At the RPBE level, Cu₃Sb₄V₂ (P6₃/mmc) (-1.5% uniaxial strain along [1-100]) shows a volume of 19.6 Å³ per atom.

According to GGA-PBEsol, Ge₂LaNi₂ (I4/mmm) (+1% uniaxial strain along [001]) has a volume of 16.9 Å³ per atom.

At the GGA-PBE level, RbNaSe (Cmcm) shows a volume of 35.4 Å³ per atom.

At the DFT-LDA level, CoRuSi₄ (P4/mmm) (at 4 GPa) shows a volume of 13.2 Å³ per atom.

According to PBE+D3(BJ), AuSScSe (P3m1) has a volume of 23.6 Å³ per atom.

According to GGA-PBEsol, LiI (Fm-3m) has a volume of 25.7 Å³ per atom. In the lab, it shows a volume of 27.00 Å³/atom (diffraction).

At the AM05 level, F₆LiPt (R3̄) (+0.5% uniaxial strain along [0001]) shows a volume of 11.9 Å³ per atom.

At the SevenNet-0 (machine-learned potential) level, AsMn₃Ni₃P₂ (P6̄) (+1.2% biaxial strain in the (0001) plane) shows a volume of 12.1 Å³ per atom.

According to GGA-PBEsol, C₂TaV (P6̄m2) (at 3 GPa) has a volume of 9.8 Å³ per atom.

According to r²SCAN, silicon dioxide (SiO₂) (P6₃22) has a volume of 15.7 Å³ per atom. When SiO2 (P3221) is measured, the volume is 12.58 Å³/atom (298 K, diffraction).

At the GGA-PBEsol level, Cu₂GaInTe₄ (I4̄) shows a volume of 28.1 Å³ per atom.

At the PET-MAD-S 1.6 (machine-learned potential) level, cubic CsPbBr3 (Pm-3m) shows a volume of 41.9 Å³ per atom. When it is measured, the volume is 40.45 Å³/atom (diffraction).

According to GGA-PBE, cesium magnesium tribromide (CsMgBr₃) (P6₃/mmc) has a volume of 35.8 Å³ per atom.

According to MACE-MPA-0 (machine-learned potential), C₂Cr₃Fe₃Ga₂ (P4̄m2) has a volume of 11.2 Å³ per atom.

At the revPBE level, C₂MgSc₂ (P3̄m1) shows a volume of 13.8 Å³ per atom.

At the PET-OMAD-S (machine-learned potential) level, Ag₂AlCu₂ (R3m) (+0.8% biaxial strain in the (0001) plane) shows a volume of 14.6 Å³ per atom.

According to GFN1-xTB (tight binding), 2H-tungsten diselenide (+1% biaxial strain in the (0001) plane) has a volume of 19.2 Å³ per atom. As measured, unstrained WSe2 (P63/mmc) has a volume of 20.15 Å³/atom (diffraction).

At the GGA-PBEsol level, Co₂Fe (R3m) (+1.5% biaxial strain in the (10-10) plane) shows a volume of 11.2 Å³ per atom.

According to DFT-LDA, 3R-tungsten disulphide (-4.5% biaxial strain in the (0001) plane) has a volume of 15.8 Å³ per atom. Experiment gives unstrained WS2 (R3m) a volume of 17.74 Å³/atom (diffraction).

At the DFT-LDA level, hcp magnesium metal shows a volume of 21.6 Å³ per atom. Measurements on it find a volume of 23.24 Å³/atom (diffraction).

At the GGA-PBE level, AsIn₇P₆ (Imm2) (-1.5% uniaxial strain along [001]) shows a volume of 26.7 Å³ per atom.

At the PBE+U level, Ag₂Gd₂In (P4/mbm) shows a volume of 25.0 Å³ per atom.

At the PBE+U level, potassium tetrafluorocobaltate(II) (K₂CoF₄) (Fmmm) shows a volume of 15.9 Å³ per atom.

According to PET-OMat-S+D3(BJ) (machine-learned potential), monoclinic aluminium niobate (-0.5% uniaxial strain along [100]) has a volume of 12.0 Å³ per atom.

According to PET-MAD-S 1.6+D3(BJ) (machine-learned potential), BeHg3Zn2Te6 (Cm) has a volume of 30.3 Å³ per atom.

At the r²SCAN level, AlBi₂Ga (Pmc2₁) shows a volume of 32.1 Å³ per atom.

According to DFT-LDA, B1 sodium bromide has a volume of 24.4 Å³ per atom. Experiment gives NaBr (Fm-3m) a volume of 26.65 Å³/atom (305 K, diffraction).

At the rigid-ion Morse (force field) level, rhombohedral barium titanium oxide (+0.8% uniaxial strain along [0001]) (remark: doubtful) shows a volume of 12.9 Å³ per atom. Measurements on unstrained BaTiO3 (R3m) find a volume of 12.84 Å³/atom (diffraction).

According to GGA-PBEsol, Ba3NBi (Pm-3m) has a volume of 33.5 Å³ per atom.

At the GGA-PBEsol level, Al₂LaO₆Y (P4/mmm) (at 1.5 GPa) shows a volume of 10.3 Å³ per atom.

According to GFN1-xTB (tight binding), rutile TiO2 (P42/mnm) (+2% uniaxial strain along [001]) has a volume of 9.3 Å³ per atom. Experimentally, unstrained TiO2 (P42/mnm) has a volume of 10.40 Å³/atom (diffraction).

According to GGA-PBEsol, Ge₃O₁₂Pb₃W (R3) (+2% biaxial strain in the (0001) plane) has a volume of 17.5 Å³ per atom.